Computed values

Task: estimate the r²SCAN result for RhIrO4 in Cmmm.
Answer: density 9.47 g/cm³, energy above competing phases -8 meV/atom, cohesive energy 4.97 eV/atom and states at Fermi level 0.43 per eV per atom

Q: What does GGA-PBE give for NaPS3 in P2_1/m, No. 11?
A: The formation energy is -0.59 eV per atom.

Q: What does r2SCAN+rVV10 give for CoCuCsS2 in I-4m2, No. 119?
A: The formation energy is -0.78 eV per atom.

Task: estimate the a learned potential, on a structure that the potential relaxed and DFT didn't result for Na3BO3 in Cc, No. 9.
Answer: volume by a learned potential, on a structure that it relaxed and DFT didn't 11.81 Å³ per atom, formation energy by a learned potential, on a structure that it relaxed and DFT didn't -2.187 eV per atom and energy above rivals by a learned potential, on a structure that it relaxed and DFT didn't 43 meV per atom
Measurements on Na3BO3 (P21/c) find a volume of 12.18 Å³/atom (diffraction).

Q: What does r2SCAN+rVV10 give for Tc2CuLaO6 in R32, No. 155?
A: The formation energy is -1.99 eV per atom.

Task: estimate the r²SCAN result for LiI in P6_3/mmc, No. 194.
Answer: density 4.10 g/cm³, energy above competing phases 25 meV/atom and cohesive energy 2.78 eV/atom
When LiI (Fm-3m) is measured, the density is 4.08 g/cm³ (theoretical density) and the cohesive energy is 130 kcal/mol, or 2.82 eV per atom (heat of vaporization).

Q: What does r²SCAN give for Mn2ScSi2 in I4/mmm, No. 139?
A: The formation energy is -0.58 eV per atom.

Task: estimate the r2SCAN+rVV10 result for LiAlC2O6 in R-3, No. 148.
Answer: bulk modulus 95 GPa

Task: estimate the r2SCAN+U result for MoTcCl7 in C2/m.
Answer: density 3.10 g/cm³ and energy above competing phases 2 meV/atom

Task: estimate the HSE06 result for Al2YLaO6 in R32, No. 155.
Answer: theoretical least direct gap 6.28 eV, density 5.98 g/cm³ and energy above competing phases 36 meV/atom

Q: What does r2SCAN+rVV10 give for KRbCl in R3m, No. 160?
A: The density is 1.86 g/cm³, the energy above competing phases is 66 meV/atom, the cohesive energy is 2.48 eV/atom and the states at Fermi level is 0.27 per eV per atom.

Task: estimate the HSE06 result for CdIBr in P3m1, No. 156.
Answer: theoretical least direct gap 3.23 eV

Task: estimate the a learned potential result for Mn4NF5 in P1, No. 1.
Answer: height above the crystal of the lowest other structure that a search finds, as a learned potential alone relaxes both -70 meV per atom

Q: What does r2SCAN+U give for Mn2NiLi3F12 in I4_1md, No. 109?
A: The formation energy is -2.79 eV per atom.

Q: What does r2SCAN+U give for KTiS2O8 in C2/m, No. 12 (remark: the magnetic order is undecided)?
A: The magnetic moment is 0.00 μB per atom.

Task: estimate the an optimally tuned hybrid (PBE-based) result for Cs3SbS3 in P2_13, No. 198.
Answer: tuned share of exact exchange at short range 31.9 % and spread of the Wannier function that it's tuned on 4.18 Å²

Q: What does GGA-PBE give for YB3O6 in Ibam, No. 72?
A: The volume is 10.0 Å³ per atom.

Task: estimate the r2SCAN+rVV10 result for CrCs4P3 in I4/m, No. 87.
Answer: largest atomic moment 2.59 μB, magnetisation 0.08 T, size of the spin polarisation at Fermi level 100 % and lead of parallel spins over the best other order 29.7 meV per magnetic atom

Q: What does r²SCAN give for Pt2YGe2 in P4/nmm, No. 129?
A: The volume is 18.4 Å³ per atom.

Q: What does r2SCAN+rVV10 give for rhombohedral VI3 in R-3?
A: The density is 5.23 g/cm³ and the cohesive energy is 3.02 eV/atom.
Experiment gives it a density of 5140 kg/m³ (hexagonal).

Task: estimate the r²SCAN result for BiPdAc in F-43m, No. 216.
Answer: volume 30.0 Å³ per atom

Q: What does r²SCAN give for MoPbRa2O6 in R-3, No. 148?
A: The volume is 16.6 Å³ per atom.

Task: estimate the GGA-PBE result for NiTm3Ge3 in C2/c, No. 15.
Answer: density 9.02 g/cm³, energy above competing phases 31 meV/atom and states at Fermi level 0.46 per eV per atom

Task: estimate the r2SCAN+rVV10 result for Ru2EuP2 in I4/mmm, No. 139.
Answer: volume 16.9 Å³ per atom

Task: estimate the r²SCAN result for BaO4H2 in C2/c, No. 15.
Answer: volume 11.1 Å³ per atom

Q: What does r²SCAN give for LiNiCrO4 in Imma?
A: The largest atomic moment is 1.57 μB, the magnetisation is 0.17 T, the size of the spin polarisation at Fermi level is 100 % and the lead of parallel spins over the best other order is -25.4 meV per magnetic atom.

Task: estimate the PBEsol+DMFT at 600 K, paramagnetic result for Li9Mn2P4Cl in I4/m (double counting: following, kelvin: 600).
Answer: paramagnet's gap by DMFT 1.7 eV, paramagnet's largest lasting local moment along one axis by DMFT 4.6 μB and largest instantaneous local moment along one axis by DMFT 4.68 μB

Q: What does HSEsol give for CuLuBaSe3 in Cmcm, No. 63?
A: The magnetic moment is 0.00 μB per atom.

Q: What does r2SCAN+U give for Bi2NiGaO6 in P4mm?
A: The magnetic moment is 0.00 μB per atom.

Task: estimate the r²SCAN result for Ba2VMoO6 in Fm-3m.
Answer: bulk modulus 149 GPa

Task: estimate the GGA-PBE result for CoAsO4 in P21/c (no spin).
Answer: bulk modulus 195 GPa

Q: What does GGA-PBE give for LiPdPtAs in P4/nmm?
A: The volume is 14.7 Å³ per atom.